DFT results

As measured, VSb2 (I4/mcm) has a volume of 20.18 Å³/atom (293 K, diffraction). DFT-LDA predicts that VSb2 in I4/mcm has a volume of 19.2 Å³/atom.
TM gives Ge2C in Imm2 a volume of 14.7 Å³/atom.
HISS predicts that Cd$_{2}$AsI in I-42d has a volume of 33.7 Å³/atom.
DFT (PBEsol) gives ordered W$_{0.8}$Mo$_{0.2}$N in P-6m2 a volume of 10.0 Å³/atom.
GFN1-xTB (tight binding) gives MoSe$_{2}$ in R-3m (remark: doubtful: it relaxed to a cell whose proportions differ from the given one's by over 8%) a volume of 20.7 Å³/atom.
r²SCAN+D3(BJ)+SOC predicts that Hf$_{2}$C in R-3m has a volume of 16.1 Å³/atom.
HISS predicts that Al$_{8}$N$_{5}$P$_{3}$ in P3m1 has a volume of 13.5 Å³/atom.
Experiment gives unstrained Cu2O (Pn-3m) a volume of 12.97 Å³/atom (diffraction). PET-OMat-S (machine-learned potential) predicts that cuprite Cu$_{2}$O (-1.5% uniaxial strain along [110]) has a volume of 13.1 Å³/atom.
r2SCAN meta-GGA gives ScPtBi in F-43m a volume of 22.8 Å³/atom.
PET-OMat-S (machine-learned potential) predicts that ordered GaSe$_{0.75}$S$_{1.25}$ in P1 (-2.4% biaxial strain in the (001) plane) has a volume of 25.2 Å³/atom.
r²SCAN+D3(BJ) gives HfW$_{2}$O$_{8}$ in P-3m1 a volume of 15.9 Å³/atom.
optPBE-vdW gives Ti3Co2Ag in P4/mmm a volume of 14.7 Å³/atom.